Calculated properties

Within r2SCAN+rVV10, Ni5LiP (space group P4/mmm, #123) (+1.5% uniaxial strain parallel to [110]) is found to have a V/N of 11 Å3/atom.
Ti3V3MoCo (space group R3, #146) was studied in r2SCAN meta-GGA, where its V/N equals 14 Å3/atom.
TiAgAl (space group P63/mmc, #194) was studied in optB88-vdW, where its V/N equals 17 Å3/atom.
Eu4MgIn3 (space group R-3m, #166) was studied in r2SCAN meta-GGA, where its V/N equals 31 Å3/atom.
Within PET-OMat-S (machine-learned potential), Zr4Ru8SnGe3 (space group Pm-3m) is found to have a V/N of 16 Å3/atom.
Pd2Co3Pt2Ni (space group I-4m2, #119) was studied in r2SCAN meta-GGA, where its V/N equals 13 Å3/atom.
Within DFT (PBEsol), Cu2SiTe3 (space group Cm) (Imm2 order) is found to have a V/N of 25 Å3/atom.
Within DFT (PBEsol), FeAu (space group R-3m, #166) is found to have a V/N of 15 Å3/atom.
Within r2SCAN meta-GGA, Fe4As3PSe4 (space group P1, #1) (P1-ordered, unlike-pair fraction 50%) is found to have a V/N of 15 Å3/atom.
Sr2YFeO6 (space group Fm-3m, #225) was studied in vdW-DF2, where its V/N equals 14 Å3/atom.
TiNb3W3Al (space group R3, #146) (+0.75% uniaxial strain parallel to [11-20]) was studied in r2SCAN meta-GGA, where its V/N equals 17 Å3/atom.
La2Pt4InSi3 (space group P-4m2, #115) was studied in PET-MAD-S 1.6 (machine-learned potential), where its V/N equals 19 Å3/atom.
Within r2SCAN meta-GGA, ordered Zr0.8Ti0.2S (space group C2/m, #12) is found to have a V/N of 19 Å3/atom.
Within HSE06 hybrid DFT, RbNaPb2P2 (space group P3m1) is found to have a V/N of 30 Å3/atom.
FrKLaAgCl6 (space group F-43m, #216) was studied in PET-MAD-S 1.6 (machine-learned potential), where its V/N equals 33 Å3/atom.
In experiments on unstrained SiP2O7 (P21/c), the volume is 10.88 Å³/atom (diffraction). SiP2O7 (space group P63/m, #176) (-1% (0001) biaxial strain) was studied in DFT (PBEsol), where its V/N equals 12 Å3/atom.
Within PET-OMat-S (machine-learned potential), BeTl2TiTe4 (space group Fmm2, #42) is found to have a V/N of 31 Å3/atom.
Within r2SCAN+D3(BJ), HfZr2S5Te (space group P1, #1) (+2% (001) biaxial strain) is found to have a V/N of 25 Å3/atom.
FePSe (space group P21/c, #14) (+1.5% uniaxial strain parallel to [001]) was studied in DFT (PBEsol), where its V/N equals 14 Å3/atom.
As measured, unstrained YNbO4 (C2/c) has a volume of 12.22 Å³/atom (diffraction). Within CHGNet 0.3.0 (machine-learned potential), fergusonite YNbO4 (space group C2/c, #15) (-2.25% (010) biaxial strain) is found to have a V/N of 12 Å3/atom.
Within DFT (PBEsol), Ga5SiTe4 (space group I4/m) is found to have a V/N of 25 Å3/atom.
Within r2SCAN meta-GGA, BeZnHg4S2Se4 (space group Cm, #8) is found to have a V/N of 25 Å3/atom.
Within SevenNet-0 (machine-learned potential), Hg3Zn3Se5Te (space group P3m1, #156) is found to have a V/N of 28 Å3/atom.
Y2ScZn6Al6 (space group Fmmm) (-2.4% uniaxial strain along [001]) was studied in r2SCAN meta-GGA, where its V/N equals 18 Å3/atom.